Compound; Symmetry; Case; Theory; Remark; Result; expt.
ordered W0.5Mo0.5Te2; -; ultrathin sheet; GGA-PBEsol; -; IP 4.9 eV; -
SnPt2S2Te3Se; -; ultrathin sheet, -2.4% uniaxial strain along the shortest lattice vector; r²SCAN; -; in-plane strain perpendicular to the loading direction 0.600 %; -
Cr4ZnGeC2; P-6m2; -; SevenNet-l3i5 (machine-learned potential); -; wavenumber of the lowest-lying optical phonon at the Brillouin zone centre (negative if imaginary) 56.40 1/cm; -
ordered HfS0.5Se1.5; #156; -; PET-MAD-S 1.6+D3(BJ) (machine-learned potential); -; formation energy from the elements -1.6 eV atom⁻¹; -
stannite Cu2ZnGeSe4; -; -; GGA-PBEsol; -; mean atomic volume 21 Å^3/atom; volume 21.73 Å³/atom (diffraction)
ScInAlN3; P3m1; -0.5% biaxial strain in the (0001) plane; GGA-PBEsol; -; calculated Eg (direct) 2.137 eV; -
CdSe; #225; Pnma starting geometry; PBE+D3(BJ); -; "isotropic shear modulus μ (Hill approximation) 31.08 GPa; E_VRH 81.05 GPa; elastic stiffness c11 123.8 GPa; elastic stiffness c12 41.70 GPa; elastic stiffness c44 24.80 GPa; energy relative to the rock-salt phase -0.26 meV atom⁻¹"; CdSe (P63mc): shear modulus 15.29 GPa (polycrystal, 295 K, from pulse-echo speeds of sound), Young's modulus 50 GPa
LaHg5; #191; -; DFT-LDA; doubtful: it includes the strain energy of another functional's geometry; formation energy from the elements -0.3 eV atom⁻¹; -
LaYO3; P3m1; -0.75% uniaxial strain along [0001]; SCAN; -; calculated Eg (direct) 4.855 eV; -
ordered TiS0.5Se1.5; -; ultrathin sheet, keeping the Sn2SSe3 lattice; rev-vdW-DF2; -; IP 6.1 eV; -
Ba2TiSnO6; P4mm; -; r²SCAN; doubtful: it includes the strain energy of another functional's geometry; formation energy from the elements -2.9 eV atom⁻¹; -
NaI; I41/amd; -; PBEsol+D3(BJ); doubtful: it includes the strain energy of another functional's geometry; energy relative to the rock-salt phase 172.0 meV atom⁻¹; -